DFT results

hybrid DFT (HSE06) run on IrZnF6 [#163] finished: high-frequency dielectric constant = 2.68, refractive index (RI) = 1.64, birefringence = 0.033, below-bandgap Fresnel reflectance = 0.058, electronic contribution to the polarizability = 8.40 Å³ per formula unit
r2SCAN+U and HSE06 run on FeTiTaO6 [P42nm] finished: high-frequency dielectric constant = 5.55, ionic dielectric constant ε_ion = 51.4, refractive index (RI) = 2.36, birefringence = 0.142, below-bandgap Fresnel reflectance = 0.163, electronic contribution to the polarizability = 14.1 Å³ per formula unit
DFT (r2SCAN) run on beta-GaLiO2 finished: high-frequency dielectric constant = 3.11, ionic dielectric constant ε_ion = 3.53, refractive index (RI) = 1.76, birefringence = 0.032, below-bandgap Fresnel reflectance = 0.076, electronic contribution to the polarizability = 4.23 Å³ per formula unit; vs experiment: electronic permittivity = 3.027 (along a, ellipsometry), refractive index = 1.7604 (single crystal, at 660 nm, greatest principal value)
hybrid DFT (HSE06) run on Cs3SbS3 [#198] finished: high-frequency dielectric constant = 3.51, refractive index (RI) = 1.87, birefringence = 0.000, below-bandgap Fresnel reflectance = 0.093, electronic contribution to the polarizability = 29.0 Å³ per formula unit
DFT (r2SCAN) run on HfPtSr2O6 [#12] finished: high-frequency dielectric constant = 5.11, ionic dielectric constant ε_ion = 13.1, refractive index (RI) = 2.26, birefringence = 0.016, below-bandgap Fresnel reflectance = 0.149, electronic contribution to the polarizability = 17.9 Å³ per formula unit
hybrid DFT (HSE06) run on dolomite (CaMgC2O6) finished: high-frequency dielectric constant = 2.59, refractive index (RI) = 1.61, birefringence = 0.167, below-bandgap Fresnel reflectance = 0.055, electronic contribution to the polarizability = 8.81 Å³ per formula unit; vs experiment: refractive index = 1.62 (dolomite, at 589 nm, mean of principal indices), size of the birefringence = 0.185 (dolomite, at 589 nm)
DFT (r2SCAN) run on ZnAg2SiO4 [#7] finished: high-frequency dielectric constant = 4.05, ionic dielectric constant ε_ion = 5.42, refractive index (RI) = 2.01, birefringence = 0.017, below-bandgap Fresnel reflectance = 0.113, electronic contribution to the polarizability = 12.5 Å³ per formula unit
hybrid DFT (HSE06) run on MoSnMnO6 [#102] finished: high-frequency dielectric constant = 6.28, refractive index (RI) = 2.51, birefringence = 0.080, below-bandgap Fresnel reflectance = 0.185, electronic contribution to the polarizability = 15.3 Å³ per formula unit
hybrid DFT (HSE06) run on Zn2GeSiN4 [#82] finished: high-frequency dielectric constant = 4.91, refractive index (RI) = 2.21, birefringence = 0.007, below-bandgap Fresnel reflectance = 0.143, electronic contribution to the polarizability = 11.6 Å³ per formula unit
hybrid DFT (HSE06) run on Hf3Mn2S8 [#12] finished: high-frequency dielectric constant = 7.12, refractive index (RI) = 2.67, birefringence = 0.209, below-bandgap Fresnel reflectance = 0.207, electronic contribution to the polarizability = 44.7 Å³ per formula unit
DFT (r2SCAN) run on Hf2BaO5 [#12] finished: high-frequency dielectric constant = 3.96, ionic dielectric constant ε_ion = 22.7, refractive index (RI) = 1.99, birefringence = 0.025, below-bandgap Fresnel reflectance = 0.110, electronic contribution to the polarizability = 14.1 Å³ per formula unit
hybrid DFT (HSE06) run on Eu4OCl6 [#186] finished: high-frequency dielectric constant = 3.37, refractive index (RI) = 1.84, birefringence = 0.019, below-bandgap Fresnel reflectance = 0.087, electronic contribution to the polarizability = 28.1 Å³ per formula unit
hybrid DFT (HSE06) run on GaCdSbTe [#160] finished: high-frequency dielectric constant = 10.8, refractive index (RI) = 3.28, birefringence = 0.144, below-bandgap Fresnel reflectance = 0.284, electronic contribution to the polarizability = 22.9 Å³ per formula unit
hybrid DFT (HSE06) run on Bi2GdO4I [#123] finished: high-frequency dielectric constant = 5.72, refractive index (RI) = 2.39, birefringence = 0.186, below-bandgap Fresnel reflectance = 0.168, electronic contribution to the polarizability = 21.9 Å³ per formula unit
r2SCAN+U and PBEsol+U run on GaNi2S3 [#9] finished: high-frequency dielectric constant = 10.4, ionic dielectric constant ε_ion = 2.31, refractive index (RI) = 3.22, birefringence = 0.505, below-bandgap Fresnel reflectance = 0.277, electronic contribution to the polarizability = 20.0 Å³ per formula unit
DFT (r2SCAN) run on orthorhombic SnCa2 finished: high-frequency dielectric constant = 14.2, ionic dielectric constant ε_ion = 10.1, refractive index (RI) = 3.77, birefringence = 0.237, below-bandgap Fresnel reflectance = 0.337, electronic contribution to the polarizability = 18.6 Å³ per formula unit
hybrid DFT (HSE06) run on W2O11P2 [#62] finished: high-frequency dielectric constant = 3.36, refractive index (RI) = 1.83, birefringence = 0.066, below-bandgap Fresnel reflectance = 0.086, electronic contribution to the polarizability = 20.9 Å³ per formula unit
hybrid DFT (HSE06) run on NbSr2Li3N4 [#58] finished: high-frequency dielectric constant = 5.00, refractive index (RI) = 2.24, birefringence = 0.059, below-bandgap Fresnel reflectance = 0.146, electronic contribution to the polarizability = 18.5 Å³ per formula unit
hybrid DFT (HSE06) run on Na5V3F14 [Cccm] finished: high-frequency dielectric constant = 2.09, refractive index (RI) = 1.44, birefringence = 0.004, below-bandgap Fresnel reflectance = 0.033, electronic contribution to the polarizability = 17.4 Å³ per formula unit
r2SCAN+U and HSE06 run on La3VO8H3 [#11] finished: high-frequency dielectric constant = 3.66, ionic dielectric constant ε_ion = 12.2, refractive index (RI) = 1.91, birefringence = 0.032, below-bandgap Fresnel reflectance = 0.098, electronic contribution to the polarizability = 21.1 Å³ per formula unit
hybrid DFT (HSE06) run on Cu3PO4 [#164] finished: high-frequency dielectric constant = 3.94, refractive index (RI) = 1.98, birefringence = 0.018, below-bandgap Fresnel reflectance = 0.109, electronic contribution to the polarizability = 10.7 Å³ per formula unit
hybrid DFT (HSE06) run on Cu2Fe2Ge4O13 [P21/m] finished: high-frequency dielectric constant = 3.72, refractive index (RI) = 1.93, birefringence = 0.135, below-bandgap Fresnel reflectance = 0.101, electronic contribution to the polarizability = 28.5 Å³ per formula unit
hybrid DFT (HSE06) run on HfPtMnO6 [#102] finished: high-frequency dielectric constant = 6.56, refractive index (RI) = 2.56, birefringence = 0.180, below-bandgap Fresnel reflectance = 0.192, electronic contribution to the polarizability = 15.3 Å³ per formula unit
hybrid DFT (HSE06) run on normal spinel TiMg2O4 finished: high-frequency dielectric constant = 3.42, refractive index (RI) = 1.85, birefringence = 0.000, below-bandgap Fresnel reflectance = 0.089, electronic contribution to the polarizability = 7.84 Å³ per formula unit; vs experiment: refractive index = 1.959 (cubic, at 589 nm)
hybrid DFT (HSE06) run on CrGeSe3 [P21/m] finished: high-frequency dielectric constant = 12.8, refractive index (RI) = 3.58, birefringence = 0.998, below-bandgap Fresnel reflectance = 0.318, electronic contribution to the polarizability = 20.7 Å³ per formula unit
hybrid DFT (HSE06) run on RhAuF6 [#148] finished: high-frequency dielectric constant = 7.06, refractive index (RI) = 2.66, birefringence = 0.279, below-bandgap Fresnel reflectance = 0.205, electronic contribution to the polarizability = 16.6 Å³ per formula unit
r2SCAN+U and HSE06 run on Mg14NiAlO16 [Pmmm] finished: high-frequency dielectric constant = 3.13, ionic dielectric constant ε_ion = 17.1, refractive index (RI) = 1.77, birefringence = 0.021, below-bandgap Fresnel reflectance = 0.077, electronic contribution to the polarizability = 29.4 Å³ per formula unit
r2SCAN+U and HSE06 run on CrFeCu2O4 [#164] finished: high-frequency dielectric constant = 5.92, ionic dielectric constant ε_ion = 4.92, refractive index (RI) = 2.43, birefringence = 0.231, below-bandgap Fresnel reflectance = 0.174, electronic contribution to the polarizability = 13.3 Å³ per formula unit
PBEsol+U run on LaCuO3 [R-3c] finished: high-frequency dielectric constant = 31.1, ionic dielectric constant ε_ion = 17.6, refractive index (RI) = 5.57, birefringence = 0.259, below-bandgap Fresnel reflectance = 0.484, electronic contribution to the polarizability = 12.4 Å³ per formula unit
r2SCAN and r2SCAN+rVV10 run on ZrBa4Se6 [#167] finished: high-frequency dielectric constant = 6.19, ionic dielectric constant ε_ion = 10.8, refractive index (RI) = 2.49, birefringence = 0.003, below-bandgap Fresnel reflectance = 0.182, electronic contribution to the polarizability = 52.6 Å³ per formula unit
DFT (r2SCAN) run on rhombohedral UCaO4 finished: high-frequency dielectric constant = 5.63, ionic dielectric constant ε_ion = 12.4, refractive index (RI) = 2.37, birefringence = 0.307, below-bandgap Fresnel reflectance = 0.166, electronic contribution to the polarizability = 11.1 Å³ per formula unit
hybrid DFT (HSE06) run on Fe5Si3O12 [#9] finished: high-frequency dielectric constant = 3.88, refractive index (RI) = 1.97, birefringence = 0.005, below-bandgap Fresnel reflectance = 0.107, electronic contribution to the polarizability = 23.7 Å³ per formula unit